First-principles data

monoclinic Mo₂S₃Se [Pm, no. 6]; rVV10; hole mass (harmonic mean over directions) 0.808 m_e
α-CsF₂H [I4/mcm, no. 140]; PBEsol; energy of formation -2.33 eV/atom; vs measured: formation enthalpy -904.2 kJ/mol (298 K)
trigonal C₂SiW [P3m1, no. 156]; rSCAN; calculated band gap 0.00 eV
trigonal MoSe₄W [P3̄m1, no. 164], neutral Se on the Mo site (Se_Mo), 36-atom cell; r2SCAN+D3(BJ); mean outward shift of the defect site's first shell of neighbours 0.158 Å; largest shift of a host atom 0.202 Å
CoNi2Cl5Br [Cm]; vdW-DF2; largest spin moment on one atom 2.533 μB
rhombohedral Hg₂STe [R3m, no. 160], (112̄0) slab, 8.7 Å film; PBE+D3 (remark: doubtful: it includes the strain energy of another functional's geometry); surface energy 0.21 J/m2
CdZn2SSe2 [P3m1], (11-20) surface, 4.0 Å film; PBEsol+D3; ionization energy 5.84 eV
trigonal CMo₂N₃Nb₂ [P3m1, no. 156], neutral C on the N site (C_N) (site 2 of 3), 32-atom cell; PBEsol; mean outward shift of the defect site's first shell of neighbours -0.001 Å; largest shift of a host atom 0.020 Å
cubic MnOsTi₂ [Fm3̄m, no. 225], Co replacing Mn (Co_Mn), 1 in 8; PBE; lattice constant a 6.089 Å; mean distance from the doped site to its 8 nearest neighbours 2.651 Å; change in volume per atom -0.228 %
trigonal BeO₂Zn [P3m1, no. 156], neutral vacancy on the Zn sublattice (V_Zn), 36-atom cell, from the pure elements; LDA (remark: doubtful: it includes the strain energy of another functional's geometry); defect formation energy 5.68 eV
HfTiS4 [P2/m]; WC (remark: doubtful: it includes the strain energy of another functional's geometry); energy of mixing from HfS2 and TiS2 in the P-3m1 structure 19.91 meV/atom
trigonal AuLi₂Mg₃ [P3̄m1, no. 164], (101̄0) slab, 8.0 Å film; PBE; density of states within about 0.2 eV of the Fermi level 0.410 states/eV per atom
hexagonal MgP₄Rh₆ [P6̄m2, no. 187], As replacing P (As_P) (9-fold site), 1 in 12; SCAN; density of states within about 0.4 eV of the Fermi level 0.414 states/eV per atom
monoclinic CdGa₂In₂MgO₈ [Pm, no. 6]; MACE-MPA-0+D3(BJ) (machine-learned potential); transverse speed of sound in a polycrystal 2.745 km/s; elastic Debye temperature 396.6 K
Ge2Sb2Te5 [Cm], Bi substituting for Sb (site 1 of 2), 1 in 8; r²SCAN; substitution energy -0.23 eV
orthorhombic Hf₃NbO₈ [C222, no. 21]; PBEsol; volume 13.6 Å³/atom
monoclinic SSeZr [C2/m, no. 12], two-dimensional (2D) nanosheet, 2 layers; r2SCAN+D3(BJ); hole mass (harmonic mean over directions) 0.237 m_e
trigonal Ag₂F [P3̄m1, no. 164], (112̄0) slab, 5.8 Å film; PET-MAD-S 1.6 (machine-learned potential); surface energy 0.78 J/m2
trigonal MoSSe [P3̄m1, no. 164], Sb replacing Se (Sb_Se) (site 1 of 2), 8.33% Sb; LDA (remark: doubtful: the moment doesn't fit the electron count, so bands are partly filled on this k-mesh); net spin moment of the cell 0.551 μB; largest spin moment on one atom 0.111 μB
hexagonal AgAuIn₂O₄ [P6̄m2, no. 187]; PBEsol; energy of formation -1.04 eV/atom
zinc-blende GaSb, neutral vacancy on the Ga sublattice (V_Ga), 32-atom cell; PBEsol (remark: doubtful); net spin moment of the cell 0.006 μB; largest spin moment on one atom 0.000 μB
rhombohedral CNTi₂ [R3̄m, no. 166], (112̄0) slab, 9.1 Å film; PBE; surface energy 3.15 J/m2
TaMoN2 [P-3m1], (10-10) surface, 9.9 Å film; rev-vdW-DF2; density of states within about 0.2 eV of the Fermi level 0.407 states/eV per atom
CsAgBr2 [P21/m], Te substituting for Br (4-fold site), 1 in 16; BLYP; net spin moment of the cell 0.999 μB; largest spin moment on one atom 0.316 μB
δ-Al₃Pd₂, neutral Al on the Pd site (Al_Pd), 30-atom cell; r²SCAN; density of states within about 0.4 eV of the Fermi level 0.200 states/eV per atom
rhombohedral BiS₂Tl [R3̄m, no. 166]; PBEsol; volume 26.0 Å³/atom; vs measured: volume 26.59 Å³/atom (295 K, diffraction)
trigonal C₂SiV [P3m1, no. 156]; LDA; density of states within about 0.2 eV of the Fermi level 0.459 states/eV per atom
Pd2GaSb [Pmn21], (100) surface, 5.6 Å film; PBEsol; surface energy 1.17 J/m2
tetragonal AlGa₂P₃ [I4̄m2, no. 119], (100) slab, 7.7 Å film; RPBE; electron affinity 4.12 eV
orthorhombic NiPtSi₂ [Pmn2₁, no. 31], (100) slab, 5.2 Å film; PBEsol; density of states within about 0.2 eV of the Fermi level 0.432 states/eV per atom
orthorhombic BaSr [Cmmm, no. 65], (010) slab, 13.4 Å film; PBEsol; calculated band gap 0.00 eV
orthorhombic Bi₂Ca₄S [Fmmm, no. 69]; PBEsol+D3(BJ); hole mass (harmonic mean over directions) 0.173 m_e